Q: What does TPSS give for a neutral Ir interstitial in face-centered cubic Ir (calculated in a cell of 27 atoms)?
A: The density of states within about 0.4 eV of the Fermi level is 0.931 states/eV per atom.

Q: What does HSE06@PBE give for a neutral H vacancy in LiH (#166) (54-atom supercell at -2.4% (111) epitaxial strain)?
A: The theoretical widest gap near the Fermi level is 2.068 eV, the theoretical gap between filled and empty levels is 1.484 eV, the net spin moment of the cell is 1 μB and the largest spin moment on one atom is 0.025 μB.

Q: What does LDA give for a (11-20)-oriented surface of Ca2N (#166) (film thickness 8.9 Å)?
A: The work function is 2.5 eV.
When Ca2N (R-3m) is measured, the work function is 3.5 eV (photoemission).

Task: estimate the GGA-PBEsol result for a neutral Zr antisite on the Sb site (3-fold site) in SrZrPd2Sb2 (#160) (24-atom supercell, referenced to the pure elements).
Answer: defect formation energy 4.0 eV

Task: estimate the GGA-PBE result for C substituting for As (site 2 of 3) in Al4As3Sb (R3m) (1 in 12) (remark: doubtful).
Answer: substitution energy 1.9 eV

Task: estimate the MS2 result for ordered PbS0.8Se0.2 (#166) (remark: doubtful: it includes the strain energy of another functional's geometry).
Answer: energy of formation -0.5 eV/atom

Task: estimate the r²SCAN result for a (001)-oriented surface of TiCoSi (#62) (film thickness 13.8 Å) (remark: doubtful: it includes the strain energy of another functional's geometry).
Answer: surface energy 2.9 J/m2

Q: What does RPBE give for ordered Sc0.6In0.4N (#71)?
A: The mean electron mass is 0.30 m_e.